First-principles data

compound; space group; system; method; remark; result; experiment
RbSbCrO4; R-3; -; PBE+U; -; magnetization M 0.43 μB per atom; -
ordered In0.375Al0.625P; P3m1; -; PBEsol; -; formation energy -0.41 eV atom⁻¹; -
hawleyite (CdS); -; +1.5% biaxial strain in the (110) plane; Stillinger-Weber (force field); -; volume 25.4 Å^3/atom; unstrained CdS (F-43m): volume = 24.81 Å³/atom (diffraction)
MoSeTe; -; 2D sheet; HSE06; doubtful: the step to a band edge, which was taken from another method's bands, may not hold here; calculated energy gap 0.28 eV; -
CsTlAs2F12; P-1; -3.6% biaxial strain in the (001) plane; MS2; -; calculated E_g^dir 5.130 eV; -
Ba2TiSnO6; P4/mmm; +2.4% biaxial strain in the (001) plane; PBEsol; -; "unit-cell edge length a 4.157 Å; cell length c 7.969 Å; D_calc 6.478 g/cm^3; ⟨d_NN⟩ 2.182 Å; shortest O–X distance (X in the first shell) 1.922 Å; longest O bond length in the first coordination shell 2.079 Å"; -
BaSrHfTiO6; Pmm2; -; vdW-DF2; -; effective mass of electrons 0.76 mₑ; -
Al4Ga3Sb5As2; R3m; -; PBEsol; -; formation energy -0.14 eV atom⁻¹; -
ordered In0.5Sc0.5N; I-42d; -; PBEsol; -; "D_calc 5.252 g/cm^3; ⟨d_NN⟩ 2.110 Å; unit-cell edge length a 4.901 Å; cell length c 9.889 Å; shortest In–X distance (X any atom) 2.167 Å"; -
In2PSb; P3m1; +1% biaxial strain in the (11-20) plane; PBEsol; doubtful: the k-mesh, or the interpolation on it, may be too coarse; density of states within about 0.2 eV of the Fermi energy 0.062 states/eV per atom; -
ordered Ta0.75Nb0.25C; C2/m; -; LDA; -; calculated energy gap 0.00 eV; -
RbAu3Se2; P-3m1; -; PBEsol; without LO-TO splitting; highest optical phonon frequency at Γ 247 cm^-1; -